DFT results

HgTe in F-43m, biaxially strained by -2.4% in the (001) plane by PBEsol (remark: without LO-TO splitting) -> highest optical phonon frequency at Γ 118 cm^-1; vs experimental value: HgTe (zinc blende, F-43m): highest zone-centre phonon = 116 cm⁻¹ (film, 1.5 K, resonant Raman scattering)
ScLaSe$_3$ in Pnma by PET-OMat-S+D3(BJ) (machine-learned potential) (remark: without LO-TO splitting) -> highest optical phonon frequency at Γ 270 cm^-1
HgCu$_2$SiSe$_4$ in I-42m by r²SCAN (remark: without LO-TO splitting) -> highest optical phonon frequency at Γ 406 cm^-1
MoSiGe in P3$_2$12, at 6 gigapascals by HSE06 (remark: without LO-TO splitting) -> highest optical phonon frequency at Γ 384 cm^-1
Al$_2$In$_2$AsSb$_3$ in R3m by PBEsol (remark: without LO-TO splitting) -> highest optical phonon frequency at Γ 340 cm^-1
Ag$_2$GeS$_3$ in Cc, biaxially strained by +0.5% in the (010) plane by r²SCAN (remark: without LO-TO splitting) -> highest optical phonon frequency at Γ 413 cm^-1
Cu$_4$CaP$_2$ in R-3m by HSE06 (remark: without LO-TO splitting) -> highest optical phonon frequency at Γ 286 cm^-1
CrRbS$_2$ in R3m, biaxially strained by +1% in the (10-10) plane by PBEsol0 (remark: without LO-TO splitting) -> highest optical phonon frequency at Γ 353 cm^-1
Ni$_3$PtSr$_2$ in R-3m by HSE06 (remark: without LO-TO splitting) -> highest optical phonon frequency at Γ 188 cm^-1
ZnCuNb in Cmcm by PBEsol (remark: without LO-TO splitting) -> highest optical phonon frequency at Γ 274 cm^-1
ZnGa3Al4 in Imm2 by PET-OMAD-S (machine-learned potential) (remark: without LO-TO splitting) -> highest optical phonon frequency at Γ 330 cm^-1
MoNbVP$_3$ in R3, biaxially strained by -1.6% in the (0001) plane by HSE06 (remark: without LO-TO splitting) -> highest optical phonon frequency at Γ 432 cm^-1
Ir$_2$VTaO$_8$ in Immm, biaxially strained by -1% in the (001) plane by PET-OMat-S (machine-learned potential) (remark: without LO-TO splitting) -> highest optical phonon frequency at Γ 814 cm^-1
ZnAgSr$_2$ in P4/mmm by PBEsol (remark: without LO-TO splitting) -> highest optical phonon frequency at Γ 122 cm^-1
LaIrZn in P-6m2, +2.4% uniaxial strain along [1-100], other dimensions held by PBEsol (remark: without LO-TO splitting) -> highest optical phonon frequency at Γ 211 cm^-1
NaHClBr in Cm, biaxially strained by +1.5% in the (100) plane by PBEsol (remark: doubtful: two programs disagree under PBEsol; without LO-TO splitting) -> highest optical phonon frequency at Γ 1201 cm^-1
InNi$_4$Sb in C2/m, keeping the Ni$_4$AgSb lattice by HSE06 (remark: without LO-TO splitting) -> highest optical phonon frequency at Γ 262 cm^-1
WRbF$_6$ in R-3, keeping the RbCrF$_6$ lattice by r²SCAN (remark: without LO-TO splitting) -> highest optical phonon frequency at Γ 694 cm^-1
Sc$_2$Te$_3$ in R-3 by PET-OMAD-S (machine-learned potential) (remark: without LO-TO splitting) -> highest optical phonon frequency at Γ 278 cm^-1
VNi in P21/m, +1.6% uniaxial strain along [010] by MEAM (force field) (remark: without LO-TO splitting) -> highest optical phonon frequency at Γ 347 cm^-1
In2Al5Sb4As3 in R3m, at 2 GPa by PBEsol (remark: without LO-TO splitting) -> highest optical phonon frequency at Γ 374 cm^-1
CuRu$_2$Ta in I-4m2 by MACE-MPA-0 (machine-learned potential) (remark: without LO-TO splitting) -> highest optical phonon frequency at Γ 201 cm^-1
Al$_2$In$_2$NSb$_3$ in P3m1 by r²SCAN (remark: without LO-TO splitting) -> highest optical phonon frequency at Γ 514 cm^-1
LaVO4 in I41/a, started as C2/c by PET-OMAD-S (machine-learned potential) (remark: without LO-TO splitting) -> highest optical phonon frequency at Γ 805 cm^-1; vs experimental value: LaVO4 (monazite, P21/c): highest zone-centre phonon = 881 cm⁻¹ (infrared)